We ran DFT (PBEsol) on NiPd5 (space group P4/mmm) and found that its average volume per atom is 13.9 A^3/atom.

When an isolated sheet of Br4CrLi (space group P2/m) (2 layers) is calculated with LDA+U, the ionization potential (IP) is 6.67 eV.

We ran DFT (PBEsol) on a neutral vacancy on the Ir sublattice (V_Ir) in CaGeIr2Si (space group I4mm) (25-atom cell) and found that its density of electronic states g(E) within roughly 0.4 eV on either side of the Fermi level is 0.353 states/eV per atom.

When Tl substituting for Al (12-fold site) in Fe5Al8 (space group I-43m) (1 in 16) is calculated with r2SCAN meta-GGA, the unit-cell edge length a is 8.863 Å, the average nearest-neighbor distance at the 12-coordinate dopant site is 2.744 Å and the per-atom volume change ΔV/V0 is 2.985 %.

When a neutral F self-interstitial (F_i) in cadmium hexafluorozirconate (space group Fm-3m) (32-atom cell) is calculated with HSE06 hybrid DFT (remark: doubtful: the cells may be in different spin or electronic states, so their differences needn't come from the stated change), the computed widest band gap in the vicinity of the Fermi level is 5.382 eV and the computed ε(lowest unoccupied) − ε(highest occupied) is 2.851 eV.

We ran DFT (PBEsol) on the (010) surface of Y5HfP6 (space group C2/m) (17.6 Å film) and found that its WF is 3.38 eV.

We ran rVV10 on Sb substituting for Ni in NiSe (space group R-3m) (1 in 14) and found that its density of electronic states g(E) within roughly 0.4 eV on either side of the Fermi level is 0.849 states/eV per atom.

When the (100) surface of BeAg2SnS4 (space group I-42m) (13.1 Å film) is calculated with r2SCAN meta-GGA, the surface energy is 0.76 J m⁻².

We ran rVV10 on an isolated sheet of Mn3Te8V (space group R-3m) (2 layers) and found that its density of electronic states g(E) within roughly 0.2 eV on either side of the Fermi level is 0.504 states/eV per atom, its spin polarisation in the vicinity of the Fermi level is 43.32 % and its largest local magnetic moment (spin contribution) is 3.153 μB.

When Ag substituting for Ir in CaIrPtSi2 (space group Cmme) (1 in 6) is calculated with HISS, the density of electronic states g(E) within roughly 0.4 eV on either side of the Fermi level is 0.270 states/eV per atom.

We ran DFT (PBEsol) on a neutral vacancy on the Se sublattice (V_Se) (site 6 of 6) in Cd5Se6Zn (space group P3m1) (36-atom cell) and found that its computed widest band gap in the vicinity of the Fermi level is 0.760 eV and its computed ε(lowest unoccupied) − ε(highest occupied) is 0.760 eV.

We ran r2SCAN meta-GGA on full-Heusler Co2GeMn and found that its density of electronic states g(E) within roughly 0.4 eV on either side of the Fermi level is 0.385 states/eV per atom, its spin polarisation in the vicinity of the Fermi level is 56.76 % and its largest local magnetic moment (spin contribution) is 3.242 μB. Experimentally, it has an ordered moment of 3.25 μB (for Mn, XMCD).